Ni₂PdPt (11-20) in R3m, No. 160, film 4.0 angstroms in thickness by r2SCAN meta-GGA -> work function 4.59 eV
MgRa₂Sb₂ in Ibam, No. 72, neutral Sb self-interstitial (Sbᵢ), 30-atom supercell, referenced to the pure elements by DFT (PBEsol) (remark: doubtful) -> formation energy 1.64 eV
calcium nitride hydride (11-20) in R-3m, No. 166, film 3.5 angstroms in thickness by BEEF-vdW (remark: doubtful: it includes the strain energy of another functional's geometry) -> surface energy 0.94 J/m2
GaCoFeV in F-43m, No. 216, neutral Co vacancy defect (Va_Co), 32-atom supercell, referenced to the pure elements by MACE-MPA-0 (machine-learned potential) -> formation energy 0.93 eV
Ca2HfIr3 in P63/mmc, (10-10) surface, 14.7 Å film by r2SCAN meta-GGA -> surface energy 1.45 J/m2
Sn2HfF8, neutral F vacancy (site 3 of 3) in a sheet, 33-atom cell by HSE06 hybrid DFT (remark: doubtful) -> ionization potential 4.72 eV
pyrite-type zinc peroxide, Sc-for-Zn substitution (Sc_Zn), substituted fraction x = 1/16 by DFT (PBEsol) -> calculated widest gap near the Fermi level 1.609 eV, calculated gap between filled and empty levels 0.000 eV [experiment: ZnO2 (Pa-3): band gap = 4.5 eV (nanostructure, optical measurement)]
ordered FeIr₂Ga₀.₅Al₀.₅ in P4/mmm, No. 123 by DFT (PBEsol) -> density of states within about 0.4 eV of the Fermi level 0.774 states/eV per atom, spin polarisation near the Fermi level -64.33 %, largest spin moment on one atom 3.147 μB
Al₃CoRhIr in Pmm2, No. 25, neutral Co vacancy defect (Vac_Co) (site 1 of 2), 48-atom supercell, referenced to the pure elements by r2SCAN meta-GGA (remark: doubtful: it includes the strain energy of another functional's geometry) -> formation energy 1.07 eV
La2Pd6P in R-3m, (0001) surface, 5.7 Å film by rev-vdW-DF2 (remark: doubtful: it includes the strain energy of another functional's geometry) -> surface energy 1.19 J/m2
PdNi2Sn4 in R-3m, (10-11) surface, 10.6 Å film by AM05 (remark: doubtful: it includes the strain energy of another functional's geometry) -> surface energy 1.07 J/m2
ordered Sr₀.₂₅Ca₀.₇₅O₃ in C2, No. 5 by r2SCAN meta-GGA -> electron effective mass 1.52 m_e
AuYSi in Pnma, No. 62, neutral Si on the Au site (Si_Au), 24-atom supercell, referenced to the pure elements by SevenNet-l3i5 (machine-learned potential) (remark: doubtful: it relaxed to a cell whose proportions differ from the given one's by over 8%) -> formation energy 0.59 eV
Pt₄La₃Ge₄ in Immm, No. 71, neutral La vacancy defect (Vac_La) (12-fold site), periodic cell with 33 atoms by r2SCAN+SOC -> density of states within about 0.4 eV of the Fermi level 0.618 states/eV per atom
Sr2Zn5Sn3 in P4mm, neutral Sn-on-Zn antisite (next to 2 Sn and 2 Zn), 30-atom cell by r2SCAN meta-GGA -> density of states within about 0.4 eV of the Fermi level 0.236 states/eV per atom
CuNiBa₆ in P-31c, No. 163 by DFT (PBEsol) -> volume 45.9 Å³/atom